Computed values

## La5Sn3 (P63/mcm)
DFT-PBEsol results
remark: doubtful: the average over energy may be far from the value at the Fermi level itself, and can even change the other way
density of states within about 0.4 eV of the Fermi level: 1.156 states/eV per atom

## ordered Sc₀.₈Al₀.₂N (No. 71), +4.5% equibiaxial strain in (001), other strain components zero
DFT-r2SCAN results
mean distance to the nearest neighbour: 2.228 Å
shortest distance from Al to its first shell of neighbours: 2.176 Å
longest distance from Al to its first shell of neighbours: 2.330 Å

## PtS₄V (No. 10)
PBE+D3(BJ) results
net magnetic moment: 0.2 μB/atom

## BiMg₃ (No. 221)
DFT-r2SCAN results
density: 4.896 g/cm³
mean distance to the nearest neighbour: 3.233 Å
lattice constant a: 4.572 Å
mean distance from the Bi site to its 12 nearest neighbours: 3.233 Å

## CaCd₂PSb (No. 156)
DFT-PBEsol results
formation energy: -0.5 eV/atom

## ordered Na₀.₅Li₀.₅S (No. 156), +1.5% equibiaxial strain in (0001)
PBE+D3(BJ) results
hole mass (harmonic mean over directions): 1.297 m_e

## CdHg2Te3 (C2)
DFT-PBEsol results
formation energy: -0.2 eV/atom

## Si (No. 221)
PET-OMat-S (machine-learned potential) results
highest zone-centre vibration of the computed cell: 198.4 cm⁻¹

## AgCuAu (I4mm)
PET-OMAD-S (machine-learned potential) results
bulk modulus: 139 GPa

## CdHg4Te5 (I-4m2), -1.5% biaxial strain in the (100) plane
Stillinger-Weber (force field) results
volume: 33 Å³/atom

## ordered In₀.₄Ga₀.₂Al₀.₄P (No. 160)
DFT-HSE06 results
computed band gap: 2.0 eV

## ordered Cd₀.₇₅Zn₀.₂₅S₀.₅Se₀.₅ (No. 35)
DFT-r2SCAN results
remark: without LO-TO splitting
highest zone-center phonon frequency: 277 cm-1

## NV (No. 194)
PET-OMat-S (machine-learned potential) results
volume: 9 Å³/atom
measured: NV (Fm-3m): volume = 8.79 Å³/atom (diffraction)

## AuGe₂Pb₂ (No. 41)
DFT (LDA) results
density of states within about 0.2 eV of the Fermi level: 0.454 states/eV per atom

## wurtzite InAs (P63mc)
DFT (LDA) results
volume: 28 Å³/atom
measured: InAs (F-43m): volume = 27.79 Å³/atom (diffraction)

## fcc Pb, P = 3 GPa
DFT-PBEsol results
lattice constant a: 4.846 Å
density: 12.10 g/cm³
mean distance to the nearest neighbour: 3.427 Å
shortest distance from Pb to its first shell of neighbours: 3.427 Å
longest distance from Pb to its first shell of neighbours: 3.427 Å
change in volume: -5.318 %
measured: Pb (Fm-3m) at ambient pressure: a = 4.95 Å (polycrystal, 298 K, X-ray powder diffraction), density = 11340 kg/m³ (sheet)

## Ag₂GePbTe₄ (No. 40), -1.6% equibiaxial strain in (001)
DFT-r2SCAN results
longest distance from Pb to its first shell of neighbours: 3.954 Å
strain normal to the (001) plane: 1.616 %

## Al₂As₆BIn₃ (No. 8)
SevenNet-0 (machine-learned potential) results
shear modulus (Hill average): 22.67 GPa
Young's modulus (Hill average): 60.02 GPa
Poisson's ratio (Hill average): 0.324
Vickers hardness (empirical estimate): 3.423 GPa
longitudinal speed of sound in a polycrystal: 4.230 km/s
transverse speed of sound in a polycrystal: 2.159 km/s

## ordered Ga₀.₅In₀.₅N (No. 123)
DFT-PBE results
volume: 12 Å³/atom

## CoNiSi4 (C2/m)
DFT-PBE results
density of states within about 0.4 eV of the Fermi level: 0.184 states/eV per atom

## Ge₂HfO₈Si (No. 47)
SevenNet-0 (machine-learned potential) results
lowest optical phonon at the zone centre (negative if imaginary): 88.16 cm⁻¹

## wurtzite GaN (P63mc), -1.5% biaxial strain in the (0001) plane
vdW-DF2 results
remark: without LO-TO splitting
highest zone-center phonon frequency: 625 cm-1
measured: unstrained GaN (P63mc): highest zone-centre phonon = 692 cm⁻¹ (300 K, inelastic x-ray scattering)

## TaW (No. 65), -1.2% equibiaxial strain in (001)
DFT-PBEsol results
lattice constant a: 3.166 Å
lattice constant b: 4.508 Å
lattice constant c: 4.577 Å
density: 18.55 g/cm³
mean distance to the nearest neighbour: 2.754 Å
shortest distance from Ta to its first shell of neighbours: 2.754 Å

## BiF₉Sc₂ (No. 65)
DFT-PBEsol results
lowest optical phonon at the zone centre (negative if imaginary): -152.1 cm⁻¹
mean electronic relative permittivity: 2.405
long-wavelength refractive index (mean over directions): 1.551